DFT results

r2SCAN+U run on PbV6O11 (C2/m) finished: atomic volume = 11 Å3/atom [measured: PbV6O11 (P63/mmc): volume 10.66 Å³/atom (diffraction)]
r²SCAN run on LaCo3Ni2 (P6/mmm) finished: atomic volume = 14 Å3/atom